DFT results

Sr2Mg2Ag3AuZn2 (C2)
functional: PET-MAD-S 1.6 (machine-learned potential)
mean atomic volume: 22.7 Å^3/atom

In2MnTi2S6 (C2/m)
functional: SevenNet-l3i5 (machine-learned potential)
mean atomic volume: 21.8 Å^3/atom

FeRh2Ge (I4/mmm)
functional: PBEsol
mean atomic volume: 13.2 Å^3/atom

CuGa5Ti4 (P4/m)
functional: PBEsol
mean atomic volume: 14.8 Å^3/atom

Ga5N2P2As (Imm2)
functional: PET-MAD-S 1.6+D3(BJ) (machine-learned potential)
mean atomic volume: 16.4 Å^3/atom

AlCuNiZr (F-43m)
functional: PET-OMat-S (machine-learned potential)
mean atomic volume: 14.7 Å^3/atom

ordered Ta0.5Nb0.5W2Mo5 (P4/mmm)
functional: PET-OMAD-S (machine-learned potential)
mean atomic volume: 15.7 Å^3/atom

NiTaV2 (Ama2)
functional: PBEsol
mean atomic volume: 13.5 Å^3/atom

Cu5Au3In (Imm2)
functional: PBEsol
mean atomic volume: 14.4 Å^3/atom

CoF8Zn3 (C2/m)
functional: MACE-MPA-0 (machine-learned potential)
mean atomic volume: 12.3 Å^3/atom

AlAs4BGa2 (R3m)
functional: HSE06
mean atomic volume: 20.6 Å^3/atom

MgCd3HgO5 (Cm)
functional: MACE-MPA-0 (machine-learned potential)
mean atomic volume: 13.2 Å^3/atom

lead metastannate (PbSnO3) (I4/mcm)
functional: MACE-MPA-0 (machine-learned potential)
mean atomic volume: 14.0 Å^3/atom
experiment: PbSnO3 (Fd-3m): volume 15.39 Å³/atom (diffraction)

PbS5Sr4 (I4/m)
functional: PET-OMat-S (machine-learned potential)
mean atomic volume: 27.7 Å^3/atom

SSe4TeW3 (Cm)
functional: GFN1-xTB (tight binding)
remark: doubtful: it relaxed to a cell whose proportions differ from the given one's by over 8%
mean atomic volume: 18.5 Å^3/atom

Ca6Cl6O2S (P-31m)
functional: MACE-MPA-0+D3(BJ) (machine-learned potential)
mean atomic volume: 22.3 Å^3/atom

FePb2 (I4/mcm)
functional: r2SCAN
mean atomic volume: 22.9 Å^3/atom

As2Sc3 (Pnma)
functional: r2SCAN
mean atomic volume: 20.5 Å^3/atom
experiment: volume 20.49 Å³/atom (diffraction)

Cd2SSe4TeZn4 (Cm)
functional: PET-OMat-S (machine-learned potential)
mean atomic volume: 26.0 Å^3/atom

S6Y5 (C2/m)
functional: r2SCAN
mean atomic volume: 22.8 Å^3/atom

Ag2CuNi5Ru4 (Cm)
functional: PBEsol
mean atomic volume: 12.7 Å^3/atom

MgO4Y (Cm)
functional: PBEsol
mean atomic volume: 11.7 Å^3/atom

copper(II) sulfide (CuS) (F-43m)
functional: r2SCAN
mean atomic volume: 17.4 Å^3/atom
experiment: CuS (P63/mmc): volume 16.97 Å³/atom (diffraction)

Ag2AsInSe4 (Aem2)
functional: HSE06
mean atomic volume: 27.7 Å^3/atom

Ag3PdSn2Zr2 (Pn-3m)
functional: HISS
mean atomic volume: 19.0 Å^3/atom

Ge2SiTa3V3 (P-62m)
functional: mBEEF
mean atomic volume: 14.9 Å^3/atom

Cl6CsInMn (P312)
functional: PBEsol
mean atomic volume: 31.8 Å^3/atom

Hg8S6TeSe (Pm)
functional: PET-OMat-S (machine-learned potential)
mean atomic volume: 28.6 Å^3/atom

molybdenum dinitride (MoN2) (P-6m2)
functional: PBEsol
mean atomic volume: 9.3 Å^3/atom

AgBaMg (Fmmm)
functional: PBEsol
mean atomic volume: 30.1 Å^3/atom

CaLiSnTl (F-43m)
functional: PBEsol
mean atomic volume: 24.5 Å^3/atom

BaAu2F12 (P-4m2)
functional: r²SCAN+D3(BJ)
mean atomic volume: 16.9 Å^3/atom